| Formula | Space group | System | Method | Volume [Å³ per atom] | experiment |
|---|---|---|---|---|---|
| Ir9O | C2/m | - | r2SCAN meta-GGA | 13.8 | - |
| Mo₅SbSnTc₃W₁₀ | #38 | NM calculation | r2SCAN+rVV10 | 16.4 | - |
| AuCu₂PS₄ | #121 | - | HSE06+D3 | 17.7 | - |
| BLiS₄Zn₂ | #121 | - | r2SCAN meta-GGA | 17.3 | - |
| Al₃Cu | #123 | - | r2SCAN meta-GGA | 14.6 | - |
| MoSe₃TeW | #8 | - | HSE06 hybrid DFT | 24.2 | - |
| AlB₂O₆Y | #148 | - | HSE06 hybrid DFT | 9.7 | - |
| BiRbTe₂ | #166 | - | r2SCAN meta-GGA | 39.2 | - |
| Ba₆MgO₂₆Sr₂₀ | #8 | - | r2SCAN meta-GGA | 18.4 | - |
| AlSiTc | #107 | - | r2SCAN meta-GGA | 13.3 | - |
| Li8Ba3Ca3Si4N12 | C2/m | - | r2SCAN+rVV10 | 12.4 | - |
| 1T-Se₂V | - | - | r2SCAN+rVV10 | 20.5 | - |
| GeO₆PbTi | #14 | - | r2SCAN+rVV10 | 10.8 | - |
| Fe2O3 | Pna21 | - | r2SCAN+U | 10.7 | volume 10.56 Å³/atom (diffraction) |
| Mo₃Nb₂O₁₄ | #8 | - | r2SCAN+rVV10 | 13.2 | - |
| BO₄Pa | #141 | - | HSE06 hybrid DFT | 10.8 | - |
| In3GaO6 | Pna21 | - | HSE06 hybrid DFT | 12.7 | - |
| Al₂Se₅Zn₂ | #5 | - | r2SCAN meta-GGA | 23.8 | - |
| SrHfZn3 | R-3m | - | r2SCAN+rVV10 | 22.8 | - |
| LaO₇Sr₂V₂ | #100 | - | r2SCAN meta-GGA | 12.6 | - |
| Ge₇O₂₀V₃ | #65 | - | r2SCAN+U | 9.5 | - |
| CaRe2O8 | P-3m1 | - | r2SCAN meta-GGA | 18.7 | - |
| Ca₂F₁₈Na₃Th₃ | #229 | - | r2SCAN+rVV10 | 13.7 | - |
| PbI2 | Cccm | - | r2SCAN+rVV10 | 43.2 | PbI2 (R-3m): volume 41.84 Å³/atom (diffraction) |
| SrNiO2 | P212121 | - | r2SCAN meta-GGA | 14.3 | SrNiO2 (Cmcm): volume 14.34 Å³/atom (diffraction) |
| In₂V₁₃ | #123 | - | r2SCAN meta-GGA | 15.1 | - |
| BiPt₆Sn | #139 | - | r2SCAN meta-GGA | 18.7 | - |
| Be8BCl3F16 | P2 | - | r2SCAN meta-GGA | 17.9 | - |
| Ge₂SbTeZr₂ | #99 | - | r2SCAN meta-GGA | 21.5 | - |
| C₆Nb₇Zn₂ | #166 | - | DFT (PBEsol) | 12.5 | - |
| Sb₂TeTh₃ | #71 | - | r2SCAN meta-GGA | 32.1 | - |
| In₁₉P₁₄Te₇ | #157 | - | r2SCAN+rVV10 | 28.4 | - |